Task: estimate the HSE12s+SOC result for Al3RuNi (Cmcm).
Answer: electronic DOS in a window of about ±0.4 eV centered on the Fermi energy 0.368 states/eV per atom

Task: estimate the LDA result for Ga2Hf2C (R-3m).
Answer: average volume per atom 17 A^3/atom

Q: What does PBEsol give for LiRhSe2 (P-3m1)?
A: The elastic stiffness c13 is 38.54 GPa, the elastic stiffness c33 is 64.79 GPa, the elastic stiffness c44 is 32.87 GPa, the ν_VRH is 0.261, the longitudinal sound speed in the polycrystalline material is 4.183 km/s and the polycrystalline transverse sound velocity is 2.380 km/s.

Q: What does HSE06 give for Tl2Ga2S3Te (Pm) (remark: doubtful: it includes the strain energy of another functional's geometry)?
A: The heat of formation is -0.3 eV/atom.

Task: estimate the HSE06 result for Ni3Co6NbTi2 (R3m).
Answer: average volume per atom 11 A^3/atom

Q: What does r2SCAN give for NiCu2Sn4 (C2/m)?
A: The lattice parameter a is 12.36 Å, the cell parameter along the b axis is 4.144 Å, the unit cell dimension c is 5.363 Å, the mass density is 8.277 g/cc, the average nearest-neighbor distance is 2.585 Å and the β angle of the conventional unit cell is 105.3 degrees.

Task: estimate the optB86b-vdW result for GaFeLa2C (P4/mmm).
Answer: electronic DOS in a window of about ±0.2 eV centered on the Fermi energy 0.690 states/eV per atom, DOS spin polarization near EF -1.34 % and maximum spin magnetic moment on a single atom 0.870 Bohr magnetons

Q: What does RPA@r2SCAN give for LaHI2 (R3m) (remark: doubtful: it includes the strain energy of another functional's geometry)?
A: The heat of formation is -1.6 eV/atom.

Q: What does MEAM (force field) give for Pt3Co (Pm-3m) (-1% biaxial strain parallel to (110))?
A: The average volume per atom is 14 A^3/atom.
When unstrained Pt3Co (Pm-3m) is measured, the volume is 14.06 Å³/atom (diffraction).

Task: estimate the r2SCAN result for CsKNaSb (P-3m1).
Answer: min. optical phonon freq. at Γ (imag. as negative) 33.76 1/cm

Q: What does PBEsol give for Sn2InCuO6 (R3) (-3% uniaxial deformation along [0001])?
A: The electronic DOS in a window of about ±0.2 eV centered on the Fermi energy is 0.730 states/eV per atom, the ΔE vs. the undeformed cell is 4.025 meV atom⁻¹ and the axial stress under uniaxial loading (tensile positive) is -3.150 GPa.

Task: estimate the PET-MAD-S 1.6 (machine-learned potential) result for AuAgK2Rb2As2 (Pm).
Answer: heat of formation -0.6 eV/atom

Task: estimate the r2SCAN result for Zr6HfSc (P-6m2).
Answer: electronic DOS in a window of about ±0.2 eV centered on the Fermi energy 0.664 states/eV per atom

Q: What does PET-OMAD-S (machine-learned potential) give for Al3Sc2In2N7 (I4/mmm) (+1.5% biaxial strain in the (001) plane)?
A: The ΔE vs. the undeformed cell is 5.134 meV atom⁻¹ and the mean in-plane normal stress in the tension-positive convention is 5.000 GPa.

Q: What does r2SCAN+D3(BJ) give for tetragonal bilayer strontium ruthenate (-2% biaxial strain parallel to (110))?
A: The net spin moment is 0.3 Bohr magnetons per atom.

Task: estimate the optB88-vdW result for NbHfZnC (P2/m).
Answer: electronic DOS in a window of about ±0.2 eV centered on the Fermi energy 0.574 states/eV per atom